Computed values

[MACE-MPA-0 (machine-learned potential)] Ag2InGaGeO6 (space group C2): volume = 14 Å^3/atom
[r²SCAN+D3(BJ)] monoclinic Ta2Te3 (space group C2/m): cell parameter a = 14.60 Å, cell parameter along the b axis = 3.514 Å, c lattice constant = 12.24 Å, crystal density = 9.415 g/cm^3, nearest-neighbor distance averaged over all atoms = 2.797 Å, lattice angle β of the conventional cell = 123.2 degrees; vs measured: b = 3.5, c = 12.237 Å (powder, Guinier X-ray diffraction, on the paper's own axes)